First-principles data

r2SCAN+U run on gamma-copper molybdate [P-1] finished: V/N = 12.8 Å³/atom [observed: volume 12.68 Å³/atom (diffraction)]
r²SCAN run on Fe3Mn2(112) surface [C2/c] finished: work function Φ = 4.17 eV
HSE06 run on chalcopyrite silver indium sulfide finished: calculated electronic band gap = 1.52 eV [observed: band gap 1.9 eV (chalcopyrite)]
r²SCAN run on MgSiO3 [Pbcn] finished: V/N = 10.8 Å³/atom [observed: volume 10.76 Å³/atom (298 K, diffraction)]
r²SCAN run on WMn2B4 [Immm], (114) surface finished: work function Φ = 4.40 eV
r2SCAN+rVV10 run on YSb3Se6 [P2_1/m] finished: K0 = 32 GPa
r²SCAN run on MnTiSb(001) surface [P4/nmm] finished: work function Φ = 3.58 eV
r2SCAN+rVV10 run on AlCuTeS [Cc] (remark: the crystal is unstable) finished: energy released on O2 uptake = 11.19 eV per molecule
PBEsol+DMFT at 600 K with a fixed double counting, paramagnetic run on InCo2Zr2 [P4/mbm] finished: Eg (DMFT, paramagnetic) = 0.0 eV, DFT+DMFT mass enhancement factor = 1.40, electronic specific heat coefficient γ per formula unit from dynamical mean-field theory = 19.1 mJ/(mol K²), largest instantaneous local magnetic moment along one axis from DMFT = 1.47 Bohr magnetons, largest screened local moment along one axis from paramagnetic DMFT = 0.36 Bohr magnetons
r2SCAN+U run on TaMnCa2O6 [P2_1/m] finished: E_form = -3.08 eV per atom
r2SCAN+rVV10 run on Y2TiSnO7 [Imma] finished: magnetization M = 0.00 μB per atom
r²SCAN run on AlZrAu2 [Fm-3m] finished: density ρ = 11.78 g/cm3, decomposition energy (negative if stable) = 39 meV per atom, cohesive energy = 4.61 eV per atom, D(EF) = 0.30 per eV per atom
r²SCAN run on Mn2CoAl2B2 [Cmmm], (101) surface finished: surface formation energy = 2.14 J/m2
r²SCAN run on C15 NaPt2 [Fd-3m], (311) surface finished: work function Φ = 4.42 eV
r²SCAN run on low-temperature monoclinic BaBiO3 [P21/c] finished: density ρ = 7.90 g/cm3, cohesive energy = 4.56 eV per atom [observed: BaBiO3 (orthorhombic): density 7.88 g/cm³]
r²SCAN run on Co3Y2P4 [Cmce] finished: E_form = -0.87 eV per atom
r2SCAN+U run on Ta2Ti6Sr3O21 [P6_3/mcm] finished: E_form = -3.19 eV per atom
r²SCAN run on Ti2CN [R-3m] finished: elastic shear modulus = 208 GPa, Young's modulus E = 501 GPa [observed: Ti2CN (alloy, Fm-3m): Young's modulus 430 GPa (sound velocity)]
HSE06 fit to orders, Monte Carlo run on CoAs2O6 [P-31m], transition: Néel finished: T_N (HSE06, fit to magnetic configurations) = 18 K [observed: Néel temperature 20 K]
r²SCAN run on ordered Cs0.5Li0.5Cl [P4/nmm] finished: K0 = 20 GPa
r2SCAN+rVV10 run on YI3 (yttrium iodide) [R-3] finished: density ρ = 4.62 g/cm3, decomposition energy (negative if stable) = -213 meV per atom, cohesive energy = 3.80 eV per atom [observed: density 4.62 g/cm³ (trigonal), cohesive energy 3.46 eV per atom (heats of formation)]
r²SCAN run on Rh6HfSi3P [P-6m2] finished: density ρ = 9.87 g/cm3, decomposition energy (negative if stable) = 53 meV per atom, cohesive energy = 6.04 eV per atom, D(EF) = 0.41 per eV per atom
r²SCAN run on Ba3Si4P6 [P2_1/m] finished: V/N = 24.4 Å³/atom [observed: volume 23.99 Å³/atom (diffraction)]
r2SCAN+rVV10 run on Mo3MgS4(010) surface [P-1] finished: surface formation energy = 0.55 J/m2